PET-OMat-S (machine-learned potential) run on Pb3Ge5 (Pmm2) finished: shear modulus (Hill average) = 11.51 GPa, Young's modulus (Hill average) = 31.41 GPa, Poisson's ratio (Hill average) = 0.364, longitudinal speed of sound in a polycrystal = 2.847 km/s, transverse speed of sound in a polycrystal = 1.316 km/s, elastic Debye temperature = 140.9 K
DFT (PBEsol) run on ordered In0.5Al0.5S0.75Se0.25 (Pm) finished: volume = 22 Å³ per atom
PBE+D4 run on ordered Ga2.5Al0.5N2P (P3m1), -3% biaxial strain in the (0001) plane finished: density of states within about 0.4 eV of the Fermi level = 0.093 states/eV per atom
revPBE run on RbAlPBr (Cc), on the lattice of RbFePBr finished: calculated band gap = 1.8 eV
rSCAN run on ZrTa2 (I4/mmm) finished: density of states within about 0.2 eV of the Fermi level = 1.190 states/eV per atom
DFT (PBE) run on TiNbCo4Al2 (P-4m2) finished: formation energy = -0.3 eV per atom
DFT (r2SCAN) run on Li2RhPtGa4 (R-3m), +1% biaxial strain in the (0001) plane finished: volume = 14 Å³ per atom
MACE-MPA-0 (machine-learned potential) run on Ba2RuTaO6 (P4/mmm) finished: volume = 14 Å³ per atom
optB88-vdW run on matlockite-type BaFI (P4/nmm) finished: calculated smallest direct gap = 4.246 eV
PET-OMAD-S+D3(BJ) (machine-learned potential) run on alpha-NaOH (Cmcm) finished: volume = 10 Å³ per atom; vs experiment: NaOH (P21/m): volume 10.98 Å³/atom (diffraction)
DFT (r2SCAN) run on RbK2CrF6 (Fm-3m) finished: largest spin moment on one atom = 2.870 μB
DFT (PBE) run on AuCo4GaS8 (F-43m) finished: volume = 16 Å³ per atom
DFT (PBEsol) run on Ba2ScNbO6 (Pmm2) finished: electron effective mass = 0.81 electron masses
DFT (PBE) run on Fe4PtNi3 (Cmmm), +1% uniaxial strain along [010] finished: longest distance from Pt to its first shell of neighbours = 2.605 Å, mean transverse strain = -0.315 %
rev-vdW-DF2 run on ScB5N6 (Cm) finished: formation energy = -1.3 eV per atom
PBE0@PBE run on Ga2AlP3 (C222), -3% biaxial strain in the (010) plane finished: calculated smallest direct gap = 2.693 eV
PBE+U run on Na5MnO5 (C2/c), spins alternating (001) planes finished: largest spin moment on one atom = 2.307 μB, energy relative to the ferromagnetic start = 2.49 meV per Mn atom
DFT (PBEsol) run on C (Fd-3m) finished: Poisson's ratio (Hill average) = 0.080, Vickers hardness (empirical estimate) = 79.43 GPa, longitudinal speed of sound in a polycrystal = 18.02 km/s, transverse speed of sound in a polycrystal = 12.18 km/s, elastic Debye temperature = 2225 K; vs experiment: Poisson's ratio 0.07 (diamond, indenter), Knoop hardness 7000 kgf/mm², or 68.65 GPa (diamond, natural), longitudinal speed of sound 18.3 km/s (diamond, average longitudinal velocity), transverse speed of sound 12.3 km/s (diamond), Debye temperature 1860 K (diamond)
TPSS run on In2S2Te (I41md) finished: formation energy = -0.5 eV per atom
PBE+D4 run on Al2InN3 (Cmc21), +1.5% biaxial strain in the (001) plane finished: calculated smallest direct gap = 1.965 eV
DFT (PBE) run on Mn2Ni2N (Cmmm), at 6 GPa finished: lattice constant a = 6.004 Å, lattice constant b = 6.327 Å, lattice constant c = 2.734 Å, density = 7.716 g/cm³, mean distance to the nearest neighbour = 1.916 Å, shortest distance from Ni to its first shell of neighbours = 1.914 Å
MACE-MPA-0 (machine-learned potential) run on Hf2ZrTaO8 (Pmm2), +1% biaxial strain in the (001) plane finished: energy relative to the unstrained cell = 3.931 meV/atom, mean in-plane stress, positive in tension = 5.535 GPa
DFT (r2SCAN) run on Ge2Sb2Se5 (Cm) finished: volume = 27 Å³ per atom
DFT (PBEsol) run on TiSi2O6 (C2/c) (remark: doubtful: it includes the strain energy of another functional's geometry) finished: formation energy = -2.9 eV per atom
DFT (PBE) run on GeBiInSe4 (I-4m2) finished: density of states within about 0.2 eV of the Fermi level = 0.201 states/eV per atom
DFT (r2SCAN) run on Li2ScAsS4 (C2/m) finished: formation energy = -1.3 eV per atom
MACE-MPA-0+D3(BJ) (machine-learned potential) run on Sn2LaTaO6 (C2/m) finished: volume = 15 Å³ per atom
DFT (r2SCAN) run on Co7ZnO8 (Cm) finished: largest spin moment on one atom = 2.570 μB
DFT (LDA) run on ordered Ge0.125Si0.875 (Pm) finished: calculated band gap = 0.2 eV
DFT (PBE) run on ordered Hf0.4Ti0.6O2 (R-3m) finished: density = 7.295 g/cm³, mean distance to the nearest neighbour = 2.081 Å, lattice constant a = 3.519 Å, lattice constant c = 42.06 Å, mean distance from the Ti site to its 8 nearest neighbours = 2.108 Å
DFT (r2SCAN) run on VRh3O6 (Cmmm) finished: magnetic moment = 0.3 μB per atom
DFT (r2SCAN) run on cubic GeTe (Fm-3m) finished: volume = 27 Å³ per atom; vs experiment: volume 27.27 Å³/atom (diffraction)